r²SCAN+D3(BJ) run on C₁₂H₁₂S₄ (space group P2₁/c, No. 14) finished: volume = 10.0 Å³ per atom [lab value: volume 10.66 Å³/atom (296 K, diffraction)]
r²SCAN run on Ti-V-Mn compound TiV₂Mn (space group Fm3̄m, No. 225), on the lattice of TiV2Mo (remark: doubtful) finished: elastic constant C12 = 45.72 GPa, elastic constant C44 = 94.33 GPa, largest spin moment on one atom = 3.121 μB, Poisson's ratio (Hill average) = 0.164, longitudinal speed of sound in a polycrystal = 6.376 km/s, transverse speed of sound in a polycrystal = 4.042 km/s
RPA@r²SCAN run on BaClPPb (space group R3m, No. 160) finished: energy of formation = -1.36 eV per atom
HSE06 run on BaO₆RuSrTi (space group F4̄3m, No. 216) finished: theoretical band gap = 0.00 eV
r²SCAN run on Ge₃Mg₆Si (space group Cm, No. 8) finished: density of states within about 0.4 eV of the Fermi level = 0.274 states/eV per atom, energy relative to the Amm2 order = 0.188 meV/atom
r²SCAN run on Nb-W compound Nb₁₁W (space group Immm, No. 71), at 20 GPa finished: longest distance from W to its first shell of neighbours = 2.751 Å, change in volume = -8.838 %
PBEsol+DMFT run on RhMnNi₂Se₈ (rhodium manganese nickel selenide) (space group C2/m, No. 12) (remark: not the ground state) finished: largest lasting moment of a d shell in the paramagnet = 3.147 μB, largest instantaneous moment of a d shell = 3.390 μB, mass enhancement of the quasiparticles = 1.755
MACE-MPA-0 (machine-learned potential) run on RbCuMnTe₂ (rubidium copper manganese telluride) (space group I4̄m2, No. 119), +2.4% uniaxial strain along [001] finished: volume = 30.2 Å³ per atom